DFT results

Compound  Symmetry  System  Functional  Remark  Result  lab value
C₄H₄N₈  P2₁/c, No. 14  -  HSE06  -  calculated band gap 3.29 eV  -
monoclinic Li2ZrO3  C2/c  -  r2SCAN  -  cell volume per atom 10.1 Å³/atom  -
Ir1 N1 Zr3  Cmcm, No. 63  -  r2SCAN  -  magnetization M 0.00 μ_B/atom  -
Al5 Ir3 La2(010)  Ibam, No. 72  -  RPBE  on (010), O next to Al and La, H to Al, Ir and La  RPBE activation energy for H₂O* dissociation 0.44 eV; RPBE energy of the H₂O dissociation transition state relative to the gas-phase molecule and clean surface -0.043 eV  -
Cd3 P3 Pr1  P6₃/mmc, No. 194  -  r2SCAN  -  cell volume per atom 24.1 Å³/atom  volume = 23.51 Å³/atom (diffraction)
Bi16 Gd15 O48 Sc1  R3, No. 146  -  HSE06  -  calculated band gap 3.85 eV  -
Be1 Mg15 Nb32 O96  C2, No. 5  -  r2SCAN  -  heat of formation -2.98 eV/atom  -
CuBS2  I-42d  -  derived from HSE06, and from the study of doping limits (r²SCAN, against HSE06's band edges)  -  width of the Fermi-level window between the doping limits 2.00 eV  -
CuAu-I ordered InGaAs₂  -  -  the study of doping limits (r²SCAN, against HSE06's band edges)  -  n-type doping limit below the conduction band minimum -0.91 eV; p-type Fermi-level pinning energy above the valence-band maximum -0.65 eV; minimum of the electron and hole doping limits -0.91 eV  -
Sr2Pt5Cu5  Cmmm  -  r2SCAN  -  heat of formation -0.43 eV/atom  -
Pd5Ag2Sn  I4/mmm  -  r2SCAN  -  heat of formation -0.30 eV/atom  -
monoclinic Ga₂Se₃  -  -  rev-vdW-DF2  -  calculated density 4.98 g/cc; energy relative to the most stable decomposition products -22 meV atom⁻¹  -
As24 Cd15 Mn1 P8 Sn16  P1, No. 1  -  r²SCAN+rVV10  -  cell volume per atom 27.1 Å³/atom  -
Be1 Co1  Pm3̄m, No. 221  -  r2SCAN  -  heat of formation -0.17 eV/atom  -
Ba4 O10 Ti3  Fmm2, No. 42  -  the study of doping limits (r²SCAN, against HSE06's band edges)  -  n-type doping limit below the conduction band minimum -0.71 eV; p-type Fermi-level pinning energy above the valence-band maximum 1.13 eV  -
tau4-FeAl₃Si₂  Pbcn, No. 60  -  PBEsol  -  calculated density 3.77 g/cc; energy relative to the most stable decomposition products -21 meV atom⁻¹; density of states at the Fermi level 0.30 per eV per atom  -
B1 Ni3(031)  Pnma, No. 62  non-spin-polarized  PBEsol  -  γ_surf 2.64 J m-2  -
Ge2 O6 Zr1  P4₂/mnm, No. 136  -  r²SCAN+rVV10  -  average surface energy of the equilibrium crystal shape 0.87 J m-2; relative area of the most exposed facet family in the Wulff construction 91 %; flatness of the equilibrium crystal habit 1; elongation of the equilibrium morphology 1.22; equilibrium crystal shape (ECS) sphericity Ψ 0.87; E_form (5 nm NP) -2.344 eV/atom  -
HeMg6Nb2Rh8  Fmmm  no spin  r2SCAN  -  calculated density 7.68 g/cc; cohesive energy 4.23 eV/atom; density of states at the Fermi level 0.289 per eV per atom  -
Li1 Rh4 Ti3  R3̄m, No. 166  -  r2SCAN  -  cell volume per atom 14.1 Å³/atom  -
C1 N2 Sc6  C2/m, No. 12  Hᵢ  r2SCAN  -  E_bind (single H interstitial) 0.90 eV; ΔV on adding one H atom -1.5 Å^3; net cell magnetic moment change ΔM for one added H atom 0.00 μ_B  -
Er2 Mg3 Ru1  P4/mmm, No. 123  -  r²SCAN+rVV10  -  elongation of the equilibrium morphology 1; flatness of the equilibrium crystal habit 1.323; relative area of the most exposed facet family in the Wulff construction 33 %; average surface energy of the equilibrium crystal shape 1.23 J m-2; E_form (5 nm NP) -0.037 eV/atom; equilibrium crystal shape (ECS) sphericity Ψ 0.94  -
P2 S8 Zn3  P4̄n2, No. 118  -  r2SCAN  -  ε_STH − ε_VBM 0.79 eV; stabilisation energy of the self-trapped hole relative to the delocalised hole 0.15 eV  -
NiIr2F9  P321  -  r2SCAN  -  calculated density 6.66 g/cc; energy relative to the most stable decomposition products 58 meV atom⁻¹; cohesive energy 3.95 eV/atom; density of states at the Fermi level 0.30 per eV per atom  -